Sc₅BiTe₄ [Immm], neutral Bi-on-Sc antisite (BiSc) (site 2 of 3), relative to the pure elements, supercell of 30 atoms by GGA-PBEsol -> energy of formation 2.6 eV
HgGa4Sb4Te [R3m] by SevenNet-l3i5 (machine-learned potential) -> heat of formation -0.1 eV/atom
Cu2Sb-type MnAlGe [P4/nmm], Sn substituting for Ge, 25% Sn by GGA-PBEsol -> average DOS within approximately ±0.4 eV of the Fermi level 0.550 states/eV per atom, spin polarization P close to the Fermi level -39.80 %, total spin magnetic moment of the cell 6.633 Bohr magnetons, largest on-site spin moment 1.723 Bohr magnetons
SiGeO4 [Cmmm], neutral Ge vacancy, 24-atom cell, from the pure elements by r²SCAN -> energy of formation 11.6 eV
IrRh₂Ni₅ [I4/mmm] by MACE-MPA-0 (machine-learned potential) -> atomic volume 12 Å³ per atom
PtZn3 [Pm-3m] by optB88-vdW -> average DOS within approximately ±0.4 eV of the Fermi level 0.295 states/eV per atom
Fe₂Rh₈PtAuGa₄ [I4/mmm] by PET-OMat-S (machine-learned potential) -> bulk elastic modulus 184 GPa
Ba2Cu2HfS5 [C2/m] by PET-MAD-S 1.6 (machine-learned potential) -> atomic volume 22 Å³ per atom
BaV₂O₆ (010) surface [C2/m], 3.7-Å-thick slab by PET-OMAD-S (machine-learned potential) -> surface energy γ 0.3 J m⁻²
NaPd₃Si₂ [Imm2], neutral vacancy on the Si sublattice (VSi) (site 1 of 2), relative to the pure elements, supercell of 36 atoms by SevenNet-l3i5 (machine-learned potential) -> energy of formation 1.6 eV
Sr₃Ir₂Ga₄ (010) surface [C2/m], 6.7-Å-thick slab by GGA-PBEsol -> average DOS within approximately ±0.2 eV of the Fermi level 0.534 states/eV per atom
Ba2ZnN2 [I4/mmm] by r²SCAN -> lattice constant a 4.171 Å, lattice parameter c 12.94 Å [expt.: a = 4.152, c = 13.055 Å (diffraction)]
RbNaS [P4/nmm], Ag substituting for Na, 1 in 8 by GGA-PBEsol -> substitution energy E_sub 1.4 eV
rock-salt ZnO [Fm-3m], (110) surface, 6.0 Å film by GGA-PBEsol -> surface energy γ 1.5 J m⁻²
RbGdO₂ [R-3m] by HISS -> largest on-site spin moment 6.937 Bohr magnetons
MgHgS₂ (010) surface [Pmc2₁], 21.0-Å-thick slab by rSCAN (remark: doubtful: it includes the strain energy of another functional's geometry) -> surface energy γ 0.3 J m⁻²